Computed values

strontium tungsten oxide SrWO4 (space group I-42m); DFT (PBE); calculated Eg (direct): 4.49 eV
ZrOSe (space group P4/nmm); r2SCAN meta-GGA; E_f: -2.6 eV per atom
rubidium nickel molybdenum fluoride RbNiMoF6 (space group F-43m); r²SCANh; calculated Eg (direct): 4.10 eV; crystallographic density Dx: 4.37 g/cm3
cesium magnesium iron selenide CsMgFeSe3 (space group Cmcm); HSE06 hybrid DFT; calculated E_gap: 2.3 eV
U3Rh4Ge4 (space group Immm); r2SCAN meta-GGA; E_f: -0.7 eV per atom
lutetium manganese oxide Lu2Mn13O16 (space group C2/m); r²SCAN+U; magnetic moment: 0.2 μ_B/atom
scandium chromium zirconium fluoride ScCr2ZrF12 (space group P1); r²SCAN+U; magnetic moment: 0.4 μ_B/atom
intermetallic Y3Ir2PdSn3 (space group P-62m); r2SCAN meta-GGA; calculated E_gap: 0.0 eV
AlHTe (space group I4122); r2SCAN meta-GGA; E_f: -0.2 eV per atom
Sn4As3 (space group R-3m); r²SCAN+rVV10; volume: 25 Å³ per atom; vs experimental value: volume 24.76 Å³/atom (diffraction)
lithium thallium copper chloride Li2TlCuCl4 (space group I-42m); r2SCAN meta-GGA; crystallographic density Dx: 3.81 g/cm3; signed distance to the hull of all other phases (positive above): 69 meV/atom; cohesive energy (E_coh): 3.21 eV per atom
ordered Ba0.5Sr0.5F2 (space group P21/m); r2SCAN meta-GGA; crystallographic density Dx: 5.12 g/cm3; signed distance to the hull of all other phases (positive above): 37 meV/atom; cohesive energy (E_coh): 5.40 eV per atom
protactinium cobalt silicide PaCo2Si2 (space group I4/mmm); r2SCAN meta-GGA; maximum local magnetic moment: 0.92 μ_B; magnetization: 0.19 T; unsigned degree of spin polarisation at EF: 21 %; min(E_non-FM) − EFM: 27 meV per magnetic atom
TlAgHgTeSe (space group Cmc21); a Pourbaix diagram (r²SCAN+rVV10, with tabulated energies of ions and oxides); peak proportion of atoms other than oxygen and hydrogen passing into solution or the gas phase in the −0.7 to 0.7 V window at pH 7: 60 %; Pilling–Bedworth ratio for the O-containing solids formed at the material's least stable point from −0.7 to 0.7 V at pH 7: 0.0; highest energy above the Pourbaix hull at pH 7 for potentials from −0.7 to 0.7 V: 0.39 eV per atom
intermetallic Cr2Pt5Al (space group Cmmm); DFT (PBE); crystallographic density Dx: 15.36 g/cm3; signed distance to the hull of all other phases (positive above): 57 meV/atom; cohesive energy (E_coh): 5.38 eV per atom; total density of states (TDOS) at EF: 0.80 per eV per atom
LiCoNbVO6 (space group P1); r²SCAN+U; magnetic moment: 0.2 μ_B/atom
trirutile LiFe2F6 (space group P42/mnm); r2SCAN meta-GGA; volume: 11 Å³ per atom; vs experimental value: LiFe2F6 (P42nm): volume 11.34 Å³/atom (diffraction)
Ca5Mn3Tc8O24 (space group R3); r2SCAN meta-GGA; volume: 11 Å³ per atom
lanthanum silver ruthenium oxide La2AgRuO6 (space group P21/c); r2SCAN meta-GGA; crystallographic density Dx: 7.01 g/cm3; signed distance to the hull of all other phases (positive above): 10 meV/atom; cohesive energy (E_coh): 5.75 eV per atom
intermetallic CaIr2Be2 (space group I4/mmm); r2SCAN meta-GGA; crystallographic density Dx: 9.25 g/cm3; cohesive energy (E_coh): 5.31 eV per atom; total density of states (TDOS) at EF: 0.29 per eV per atom
Co2Mn2O5(OH)3 (space group Pm); r2SCAN meta-GGA; calculated Eg (direct): 0.85 eV
lanthanum carbide LaC9 (space group P6/mmm); r2SCAN meta-GGA; crystallographic density Dx: 3.54 g/cm3; cohesive energy (E_coh): 7.31 eV per atom; total density of states (TDOS) at EF: 0.12 per eV per atom
calcium beryllium fluoride CaBeF4 (space group I-42m); DFT (PBE); volume: 12 Å³ per atom
ordered CaSn2.5Ge0.5 (space group P4/mmm); r2SCAN meta-GGA; magnetic moment: 0.0 μ_B/atom